Calculated properties

Co1 Pd1 Sn2 Te2 (P2_1/c, no. 14) | LDA | mass density: 8.70 g cm⁻³ | energy relative to competing phases: 40 meV per atom | density of states at the Fermi level: 0.34 per eV per atom
Ba1 O6 Sr2 (P-1, no. 2) | HSE06 | calculated energy band gap: 4.5 eV
Bi5 Cu5 O10 Pb4 Se5 Sr1 (P4/n, no. 85), (001) facet | r2SCAN+rVV10 | valence band maximum below the vacuum level: 2.1 eV
Hf1 Pb2 S4 (Pbam, no. 55) | r2SCAN+rVV10 | G-modulus: 21 GPa | Young's modulus of elasticity: 55 GPa
Te2 V3 W1 (C2/m, no. 12) | PBEsol | cell volume per atom: 17 A^3/atom
Ba8Fe3GaS16 (Pm) | r2SCAN+rVV10 (remark: the magnetic order is undecided) | maximum local moment m_max: 3.24 Bohr magnetons | magnetic polarization J: 0.07 T | abs((N_↑ − N_↓)/(N_↑ + N_↓)) at EF: 22 % | energy of the lowest non-ferromagnetic order relative to the ferromagnetic state: -20 meV per magnetic atom
rocksalt chromium mononitride, (100) facet | r2SCAN+rVV10 | workfunction: 3.6 eV
Au1 Ba1 In1 S3 (Cmcm, no. 63) | r2SCAN+rVV10 | calculated energy band gap: 1.1 eV
Mg10 N24 O1 Te1 W6 Zn10 (P3, no. 143) | r2SCAN | formation enthalpy: -0.8 eV per atom
Al39 Ti19 Zr2 (Pmm2, no. 25) | r2SCAN | maximum local moment m_max: 0.50 Bohr magnetons | magnetic polarization J: 0.01 T | abs((N_↑ − N_↓)/(N_↑ + N_↓)) at EF: 5 % | energy of the lowest non-ferromagnetic order relative to the ferromagnetic state: 18 meV per magnetic atom
Cr3 N1 Zn1 (P-4m2, no. 115) | r2SCAN | calculated energy band gap: 0.0 eV
B1 Nb1 Pt7 (P4/mcc, no. 124), (001) facet | LDA | surface energy γ: 1.7 J/m²
beta-lithium orthotantalate | HSE06 | calculated energy band gap: 6.2 eV [experimental value: smallest direct gap 4.85 eV (diffuse reflectance)]
Be1 O4 Si1 Zn1 (R3, no. 146) | HSE06 | formation enthalpy: -2.5 eV per atom
Hg1 O1 S1 (R-3m, no. 166), (0001) facet | r2SCAN+rVV10 (remark: the crystal distorts in a learned potential) | semilocal ionization energy: 7.31 eV | CBM depth below vacuum (semi-local functional): 5.41 eV
SiTe2 (silicon ditelluride) (I4_1/a, no. 88) | r2SCAN+rVV10 | calculated energy band gap: 1.4 eV
Cd1 Hg3 K4 Rb4 Te4 (P4mm, no. 99) | r2SCAN+rVV10 | G-modulus: 10 GPa | Young's modulus of elasticity: 25 GPa
Sr5Ti4O11(O2)2 (C2/m) | r2SCAN+U | Wulff-averaged surface energy: 0.85 J/m² | Wulff area ratio A_{hkl}/A_total for the dominant form: 50 % | particle flatness (Wulff model): 1.9 | elongation of the Wulff shape: 1.04 | Wadell sphericity of the Wulff polyhedron: 0.82 | E_form (5 nm NP): -3.019 eV per atom
SrCaBiTaO6 (P21), (100) surface | r2SCAN | surface energy γ: 0.9 J/m²
Al6 Ni9 Si10 (R-3m, no. 166) | r2SCAN | bulk modulus K: 164 GPa
Cu1 Li1 Se4 Y2 (Pmn2_1, no. 31), (001) facet | r2SCAN | surface energy γ: 0.4 J/m²
YMoN2 (Pnma) | r2SCAN | bulk modulus K: 225 GPa
Bi5HgO5(NO3)4F3 (P1) | HSE06 | calculated Eg (direct): 3.54 eV | bandgap calculated with spin–orbit coupling (SOC): 2.92 eV
Fe4 P2 Y1 (P4_2/mnm, no. 136), double counting: fixed, kelvin: 600 | r2SCAN+DMFT at 600 K with a fixed double counting, paramagnetic | calculated paramagnetic-phase band gap from dynamical mean-field theory: 0.0 eV | largest screened local moment along one axis from paramagnetic DMFT: 0.78 Bohr magnetons | largest DMFT instantaneous local moment m_inst along the spin quantisation axis: 1.94 Bohr magnetons